First-principles data

With DFT (LDA), we obtain for V$_{6}$CrOs$_{3}$Ru$_{2}$ [Immm, #71] (remark: doubtful: it includes the strain energy of another functional's geometry) a formation energy of -0.25 eV per atom.
Calculations on the (100) surface of RuIn$_{3}$ [P4$_{2}$/mnm, #136] (17.5 Å film) with hybrid DFT (HSE06) (remark: doubtful) yield a work function of 3.87 eV.
With revM11, we obtain for RbK2I3 [Immm] a calculated widest gap near the Fermi level of 8.900 eV and a calculated gap between filled and empty levels of 8.900 eV.
Calculations on a neutral Mg antisite on the Au site (Mg$_{Au}$) (site 3 of 3) in Sr$_{2}$MgAu$_{4}$Ge$_{3}$ [P-4m2, #115] (30-atom cell) with r2SCAN+rVV10 yield a density of states within about 0.4 eV of the Fermi level of 0.381 states/eV per atom.
Calculations on La$_{3}$RhAu [Cmcm, #63] with DFT (r2SCAN) yield a lattice constant a of 4.133 Å, a lattice constant b of 13.59 Å, a lattice constant c of 10.71 Å, a density of 7.913 g/cm³, a mean distance to the nearest neighbour of 2.915 Å and a shortest distance between two atoms of 2.864 Å.
Calculations on Mn on the Ni site (Mn$_{Ni}$) (next to 6 Te) in Ni$_{2}$SbTe$_{3}$ [P-3m1, #164] (1 in 12) with hybrid DFT (HSE06) (remark: doubtful: the cells may be in different spin or electronic states, so their differences needn't come from the stated change) yield a density of states within about 0.4 eV of the Fermi level of 0.361 states/eV per atom.
With DFT (r2SCAN), we obtain for VRu2Zn [P4/mmm] a formation energy of -0.30 eV per atom.
Calculations on the (10-10) surface of AuRhO$_{2}$ [P6$_{3}$/mmc, #194] (8.0 Å film) with DFT (r2SCAN) yield an electron affinity of 4.81 eV.
With DFT (r2SCAN), we obtain for a neutral Ba vacancy defect (Vac$_{Ba}$) in Ba$_{2}$MgAl$_{7}$ [P-4m2, #115] (30-atom cell) a mean outward shift of the defect site's first shell of neighbours of -0.038 Å and a largest shift of a host atom of 0.068 Å.
With hybrid DFT (HSE06), we obtain for a (001) thin film of CsF$_{2}$ (about 11 Å thick, with Br for the outermost F) a work function of 5.41 eV.
Calculations on the (101) surface of rutile molybdenum dioxide (10.4 Å film) with DFT (r2SCAN) yield a density of states within about 0.2 eV of the Fermi level of 0.188 states/eV per atom and a spin polarisation near the Fermi level of 100 %.
With hybrid DFT (HSE06), we obtain for the (010) surface of MgZn$_{2}$S$_{3}$ [Imm2, #44] (17.4 Å film) a calculated smallest direct gap of 3.748 eV.
As measured, KLaGeS4 (P21) has a band gap of 3.34 eV. With r2SCANh, we obtain for KLaGeS4 [P21] a calculated widest gap near the Fermi level of 3.495 eV and a calculated gap between filled and empty levels of 3.495 eV.
Calculations on As substituting for P in KNa2Au3P2 [R-3m] (1 in 16) with DFT (r2SCAN) yield a substitution energy of 0.00 eV.
With DFT (r2SCAN), we obtain for YAuSi [P-62m] a density of states within about 0.2 eV of the Fermi level of 0.163 states/eV per atom.
Calculations on the (001) surface of MgMnF$_{4}$ [C2/c, #15] (7.3 Å film) with HISS yield a calculated band gap of 6.32 eV.
Calculations on Ag substituting for Pt (site 3 of 5) in Pt12Ni3Cu [P4/mmm] (4.17% Ag) with OFR2 (remark: doubtful) yield a net spin moment of the cell of 5.73 μB.
With hybrid DFT (HSE06), we obtain for the (11-20) surface of Ge$_{9}$C [R3m, #160] (3.9 Å film) a calculated band gap of 0.88 eV.
Calculations on Si on the Ga site (Si$_{Ga}$) in ScTaGa [P4/nmm, #129] (1 in 8) with PET-OMat-S (machine-learned potential) yield a substitution energy of -0.74 eV.
Calculations on the (110) surface of In2AsSb [Pmc21] (15.4 Å film) with PET-OMAD-S+D3(BJ) (machine-learned potential) yield a surface energy of 0.63 J/m².
Calculations on the (100) surface of Ru$_{2}$CuAl$_{3}$ [P4/nmm, #129] (10.6 Å film) with DFT (r2SCAN) yield a mean distance to the nearest neighbour of 2.516 Å, a distance between the film's outermost nuclei of 8.593 Å and a shortest distance between two atoms of 2.441 Å.
With DFT (r2SCAN), we obtain for the (10-10) surface of Ga$_{3}$N$_{2}$P [P31m, #157] (5.1 Å film) an electron affinity of 4.44 eV.
With HISS, we obtain for Ge on the Bi site (Ge$_{Bi}$) in Sr$_{3}$Bi$_{2}$Se$_{6}$ [R-3m, #166] (1 in 6) a calculated gap between filled and empty levels of 0.909 eV, a net spin moment of the cell of 1 μB and a largest spin moment on one atom of 0.222 μB.
As measured, Sr2ZnSb2 (P63/mmc) has a longitudinal speed of sound of 3.767 km/s (polycrystal, 295 K, ultrasonic pulse), a transverse speed of sound of 2.174 km/s (polycrystal, 295 K, ultrasonic pulse) and a Debye temperature of 227 K (polycrystal, from elastic constants, from room-temperature ultrasonic sound velocities). Calculations on Sr2ZnSb2 [Cmc21] with PET-MAD-S 1.6+D3(BJ) (machine-learned potential) yield a shear modulus (Hill average) of 23.34 GPa, a Young's modulus (Hill average) of 57.60 GPa, a Poisson's ratio (Hill average) of 0.234, a longitudinal speed of sound in a polycrystal of 3.616 km/s, a transverse speed of sound in a polycrystal of 2.131 km/s and an elastic Debye temperature of 223.1 K.
With BLYP, we obtain for Hf2RuRh [P4/mmm] a formation energy of -0.85 eV per atom.
With DFT (r2SCAN), we obtain for Ni6SnSe2 [I4mm] a lattice constant a of 3.665 Å, a lattice constant c of 18.56 Å, a density of 8.373 g/cm³, a mean distance to the nearest neighbour of 2.394 Å and a shortest distance between two atoms of 2.278 Å.
Calculations on CaAuBiSe$_{3}$ [P2$_{1}$/m, #11] with hybrid DFT (HSE06) yield a calculated band gap of 0.67 eV.
With DFT (r2SCAN), we obtain for Ni on the Pt site (Ni$_{Pt}$) (site 1 of 3) in Sr$_{2}$Pt$_{4}$Ga$_{3}$As [C222, #21] (1 in 12) a lattice constant c of 9.910 Å, a mean distance from the doped site to its 4 nearest neighbours of 2.449 Å and a change in volume per atom of -0.709 %.
Calculations on a neutral Fe antisite on the Sn site (Fe$_{Sn}$) in ZrRuFeSn [F-43m, #216] (32-atom cell, from the pure elements) with SevenNet-0 (machine-learned potential) yield a formation energy of 0.91 eV.
Calculations on the (110) surface of MgScZr$_{2}$ [Pmm2, #25] (5.1 Å film) with DFT (r2SCAN) yield a density of states within about 0.2 eV of the Fermi level of 1.122 states/eV per atom.
With DFT (r2SCAN), we obtain for the (100) surface of HfTaAu [P4/nmm] (8.6 Å film) a work function of 3.80 eV.
With DFT-PBEsol, we obtain for the (10-10) surface of Zr$_{8}$NO$_{2}$ [P-3m1, #164] (5.8 Å film) a work function of 3.19 eV.